DFT results

| crystal | symmetry | system | theory | remark | result | experiment |
|---|---|---|---|---|---|---|
| AsTaO4 | Cmmm | started as P-1 | HSE06@PBE | - | calculated E_gap 2.12 eV | - |
| tetragonal perovskite BaTiO3 | - | - | DFT-PBEsol | without LO-TO splitting | highest-frequency Γ mode without LO–TO splitting 524 cm-1 | highest zone-centre phonon = 519 cm⁻¹ (polycrystal, Raman) |
| CaHF | F-43m | - | GW (G₀W₀@PBE) | - | calculated E_gap 8.03 eV | - |
| ordered Sn0.125Ge0.125Si0.75 | R3m, no. 160 | under biaxial strain of +3.6% in the (0001) plane, other dimensions fixed | DFT-PBE | - | lowest ω_opt(Γ) (< 0 if imaginary) 97.15 cm-1 | - |
| Ge2SiN4 | I-42d | -1.5% uniaxial strain along [100] | MACE-MPA-0+D3(BJ) (machine-learned potential) | - | E_strain 1.412 meV atom⁻¹; longitudinal stress in uniaxial tension (+) or compression (−) -2.729 GPa | - |
| ScCuCdAl | F-43m | on the lattice of ScAuCdAl | DFT (LDA) | - | density of electronic states g(E) within roughly 0.2 eV on either side of the Fermi level 0.385 states/eV per atom; avg. Fermi velocity vF 6.240 10⁵ m/s | - |
| Cr4AlGeC2 | P-6m2, no. 187 | - | DFT-PBEsol | - | density of electronic states g(E) within roughly 0.2 eV on either side of the Fermi level 0.895 states/eV per atom | - |
| Mg3CdN | Pm-3m, no. 221 | - | DFT-PBE | - | V/N 16.7 Å3/atom | - |
| TiBiAl2O6 | R3, no. 146 | - | DFT-PBEsol | - | density 6.557 g/cc; mean NN distance 1.947 Å; a-axis lattice constant 5.182 Å; unit cell dimension c 13.29 Å; mean distance between the aluminum site and the 6 closest atoms 1.932 Å | - |
| Li2TaNbO6 | P4/m | at 10 GPa | DFT-PBE | - | V/N 10.9 Å3/atom | - |
| NbW3 | P4/mmm | - | DFT-PBEsol | - | a-axis lattice constant 4.492 Å; unit cell dimension c 3.177 Å; density 16.69 g/cc; mean NN distance 2.751 Å; distance from tungsten to the closest atom in its first coordination shell 2.751 Å; maximum distance from W to its first-shell neighbors 2.751 Å | - |
| Fe2CuNi | P3m1, no. 156 | - | LAK | - | density of electronic states g(E) within roughly 0.2 eV on either side of the Fermi level 0.636 states/eV per atom; avg. Fermi velocity vF 3.709 10⁵ m/s; electron spin polarization in an energy window around EF -61.06 %; maximum local spin moment 2.912 μB | - |
| ordered Ga0.75In0.25As | P3m1, no. 156 | - | DFT-PBEsol | - | density 5.391 g/cc; mean NN distance 2.475 Å; a-axis lattice constant 4.062 Å; unit cell dimension c 13.44 Å; mean distance between the arsenic site and the 4 closest atoms 2.500 Å | - |
| CuSi2 | I4/mcm, no. 140 | - | PET-OMat-S (machine-learned potential) | - | V/N 14.0 Å3/atom | - |
| TiTaNbRu3 | Pmm2, no. 25 | at 2 GPa | DFT (r2SCAN) | - | V/N 15.2 Å3/atom | - |
| AgPb3 | Pm-3m, no. 221 | - | r²SCAN+D3(BJ) | doubtful: the k-mesh, or the interpolation on it, may be too coarse | density of electronic states g(E) within roughly 0.2 eV on either side of the Fermi level 0.504 states/eV per atom; avg. Fermi velocity vF 6.991 10⁵ m/s | - |
| MgLaYO4 | I4mm | at 4 GPa | DFT (r2SCAN) | - | electron effective mass m* 0.54 m_0 | - |
| ordered Cd0.5Zn0.5WO4 | P2, no. 3 | (100) biaxial strain, ε = -0.8% | PBE0 | - | calculated minimum direct energy gap 5.097 eV | - |
| CoB | Pnma, no. 62 | uniaxial strain ∥ [010]: -1.2% | PET-OMat-S (machine-learned potential) | - | V/N 7.7 Å3/atom | unstrained CoB (Pnma): volume = 7.86 Å³/atom (diffraction) |
| HfNi2Si2 | I4/mmm | +2% biaxial strain in the (100) plane | DFT-PBEsol | - | unit cell dimension c 9.796 Å; density 8.683 g/cc; mean NN distance 2.380 Å; distance from hafnium to the closest atom in its first coordination shell 2.867 Å; maximum distance from Hf to its first-shell neighbors 3.136 Å; strain component in the direction normal to (100) -2.147 % | - |
| Ag2ZnSiH8 | P3m1, no. 156 | - | DFT (r2SCAN) | - | E_form 0.38 eV per atom | - |
| Sn2HfSiO8 | P2, no. 3 | - | DFT-PBEsol | - | electron effective mass m* 0.32 m_0 | - |
| ordered K0.5Li0.5TaO3 | R3, no. 146 | - | optB88-vdW | doubtful: it includes the strain energy of another functional's geometry | E_form -3.00 eV per atom | - |
| KCu4Se3 | P4/mmm, no. 123 | uniaxial strain ∥ [100]: +1.2% | DFT-PBEsol | - | density of electronic states g(E) within roughly 0.2 eV on either side of the Fermi level 0.395 states/eV per atom; E_strain 0.388 meV atom⁻¹; longitudinal stress in uniaxial tension (+) or compression (−) 0.607 GPa | - |